DFT results

| crystal | symmetry | case | functional | remark | result | expt. |
|---|---|---|---|---|---|---|
| Al1 C1 Cr1 Hf1 | P-6m2, #187 | - | mBEEF | - | density of states within about 0.4 eV of the Fermi level 0.349 states/eV per atom; spin polarisation near the Fermi level 7.20 %; largest spin moment on one atom 2.235 μB | - |
| As1 Nb8 P7 | P1, #1 | - | HSE06 hybrid DFT | - | computed widest gap near the Fermi level 0.221 eV; computed gap between filled and empty levels 0.221 eV | - |
| Cu5 Si1 | Cm, #8 | neutral silicon-on-copper antisite defect (site 3 of 5), 36-atom simulation cell, Cu-rich chemical potentials | r2SCAN meta-GGA | - | defect formation energy 0.39 eV | - |
| Co7 Ir1 Ni2 | C2/m, #12 | (100) facet, t_film = 6.2 Å | HSE06 hybrid DFT | - | work function 4.22 eV | - |
| Ni3 O6 Tl1 | C2/m, #12 | (010) facet, t_film = 8.4 Å | r2SCAN meta-GGA | - | mean distance to the nearest neighbour 1.923 Å; distance between the film's outermost nuclei 6.881 Å; shortest distance between two atoms 1.774 Å | - |
| S2 Sn1 Sr1 | P21/m, #11 | - | PET-OMat-S (machine-learned potential) | - | shear modulus (Hill average) 21.94 GPa; Young's modulus (Hill average) 55.82 GPa; Poisson's ratio (Hill average) 0.272; longitudinal speed of sound in a polycrystal 4.105 km/s; transverse speed of sound in a polycrystal 2.297 km/s; elastic Debye temperature 253.8 K | - |
| 6R-TaS2 | - | platinum on the tantalum site (site 1 of 2), 1-in-8 replacement | rev-vdW-DF2 | - | density of states within about 0.4 eV of the Fermi level 0.526 states/eV per atom | - |
| CuAl2AsSe2 | I-4m2 | (100) surface, 7.9 Å film | PBEsol+D3(BJ) | - | ionization potential 4.28 eV | - |
| PdSbF6 | Fm-3m | neutral Pd interstitial, 32-atom cell | HLE17 | - | density of states within about 0.4 eV of the Fermi level 0.866 states/eV per atom | - |
| Ge2 Pd6 Sc1 | P-62m, #189 | - | WC | - | energy of formation -0.59 eV per atom | - |
| Mg1 O6 W2 | Pmn21, #31 | calcium on the magnesium site, 1-in-4 replacement | HSE06 hybrid DFT | - | substitution energy -1.75 eV | - |
| Ni1 O4 W1 | P21/c, #14 | - | r2SCAN meta-GGA | doubtful: the gap is so narrow that the bands may be crossed or inverted | computed band gap 0.08 eV | Ni1 O4 W1 (P2/c): optical gap 3.0 eV (from a Tauc plot that assumes an indirect gap, at room temperature, by optical absorption, on a platelet of compacted powder) |
| As2 In5 N2 P1 | Cm, #8 | neutral copper at an interstitial site, supercell size: 30 atoms | r2SCAN meta-GGA | - | density of states within about 0.4 eV of the Fermi level 0.094 states/eV per atom | - |
| Pd1 Si2 Ti2 | P4/mbm, #127 | - | r2SCAN meta-GGA | - | density of states within about 0.2 eV of the Fermi level 0.483 states/eV per atom | - |
| Al1 Ga2 Mn3 | Cmmm, #65 | neutral vacant manganese site (next to 2 Al, 6 Ga and 4 Mn), supercell size: 36 atoms | PBEsol+DMFT | - | largest lasting moment of a d shell in the paramagnet 2.970 μB; largest instantaneous moment of a d shell 3.254 μB | - |
| Mo1 Nb1 O4 | I-4m2, #119 | - | PET-OMAD-S (machine-learned potential) | - | bulk modulus 201 GPa | - |
| WC-type MoC | - | tantalum on the molybdenum site, 1-in-18 replacement | DFT (PBEsol) | - | substitution energy -0.13 eV | - |
| Sn1 Zr2 | P63/mmc, #194 | (10-10) facet, t_film = 8.7 Å | HISS | - | density of states within about 0.2 eV of the Fermi level 0.540 states/eV per atom | - |
| RhNiAl2 | P4/mmm | neutral Rh-on-Al antisite (site 1 of 2), 24-atom cell | DFT-LDA | doubtful: the average over energy may be far from the value at the Fermi level itself, and can even change the other way | density of states within about 0.4 eV of the Fermi level 0.515 states/eV per atom | - |
| Ge1 Hf2 O8 Ti1 | P2/m, #10 | lanthanum on the hafnium site, 1-in-4 replacement | DD-RSH-CAM | - | computed widest gap near the Fermi level 5.378 eV; computed gap between filled and empty levels 5.378 eV; net spin moment of the cell 1 μB; largest spin moment on one atom 0.912 μB | - |
| Cd1 P2 Rb4 | R-3m, #166 | - | PBEsol+D3(BJ) | - | elastic constant C33 42.01 GPa; elastic constant C44 6.85 GPa; Poisson's ratio (Hill average) 0.308; longitudinal speed of sound in a polycrystal 3.153 km/s; transverse speed of sound in a polycrystal 1.660 km/s; elastic Debye temperature 166.3 K | - |
| Ba4Au3 | R-3m | (10-11) surface, 9.4 Å film | r2SCAN meta-GGA | - | density of states within about 0.2 eV of the Fermi level 0.938 states/eV per atom | - |
| AgTaO3 | P4/mbm | (101) surface, 8.0 Å film | r2SCAN meta-GGA | - | ionization potential 6.58 eV | - |
| Cu1 Pt1 Sb1 | Cmce, #64 | - | HISS | - | computed band gap 0.00 eV | - |